Simulation summary

In experiments on CNb2 (Fe2N type, P63/mmc), the density is 7800 kg/m³.
Q: What does DFT (PBE) give for CNb₂ (#60)?
A: The crystallographic density Dx is 7.784 g/cc, the avg. NN distance rNN is 2.179 Å, the unit-cell parameter a is 4.970 Å, the lattice parameter b is 6.249 Å, the unit-cell edge length c is 5.435 Å and the average distance from the Nb site to its 3 nearest neighbors is 2.196 Å.

Task: estimate the PET-OMAD-S (machine-learned potential) result for HfSi₄Zr₃ (#47) (remark: without LO-TO splitting).
Answer: highest optical phonon frequency at Γ 346 cm-1

Task: estimate the SevenNet-l3i5 (machine-learned potential) result for Sc2GaAlO6 (R3).
Answer: mean atomic volume 10.6 Å3/atom

Measurements on Sn (I41/amd) find a volume of 27.05 Å³/atom (diffraction).
Task: estimate the DFT (PBE) result for BC8 Sn.
Answer: mean atomic volume 33.0 Å3/atom

Task: estimate the MACE-MPA-0 (machine-learned potential) result for As₃GaIn₂ (#156) (on the lattice of In2GaP3).
Answer: G_Hill 21.50 GPa, Hill-averaged Young's modulus 59.57 GPa, elastic constant C11 124.4 GPa, elastic constant C12 69.25 GPa, elastic constant C13 62.55 GPa and elastic constant C33 140.6 GPa

Q: What does MACE-MPA-0 (machine-learned potential) give for Ba2SmPaO6 (Fm-3m)?
A: The G_Hill is 57.84 GPa, the Hill-averaged Young's modulus is 149.0 GPa, the elastic constant C11 is 216.7 GPa, the elastic constant C12 is 67.66 GPa, the elastic constant C44 is 48.79 GPa and the Poisson's ratio νH in the Hill approximation is 0.288.

Q: What does DFT (PBEsol) give for Sr2RuNbO6 (I4/m) (-0.8% biaxial strain in the (001) plane)?
A: The unit-cell parameter a is 5.532 Å, the unit-cell edge length c is 7.993 Å, the crystallographic density Dx is 6.316 g/cc, the avg. NN distance rNN is 2.101 Å, the minimum first-shell distance around Ru is 1.983 Å and the longest Ru bond length in the first coordination shell is 2.010 Å.

Task: estimate the DFT (PBE) result for Ga5AsSb4 (Imm2).
Answer: E_f -0.19 eV/atom

Q: What does PBE0 give for Ge₅N₈Si (#82) (+1.5% biaxial strain in the (001) plane, other dimensions held)?
A: The calculated smallest valence-to-conduction band gap at the same k-point is 4.106 eV.

Task: estimate the PET-OMAD-S (machine-learned potential) result for BInN₂ (#156) (remark: without LO-TO splitting).
Answer: highest optical phonon frequency at Γ 1132 cm-1

Task: estimate the PET-MAD-S 1.6 (machine-learned potential) result for Ga₂GeMgN₄ (#25) (-2% biaxial strain in the (001) plane) (remark: without LO-TO splitting).
Answer: highest optical phonon frequency at Γ 790 cm-1

Q: What does WC give for Sn3SeTe2 (P-3m1) (-2.25% biaxial strain in the (0001) plane)?
A: The mean atomic volume is 28.8 Å3/atom.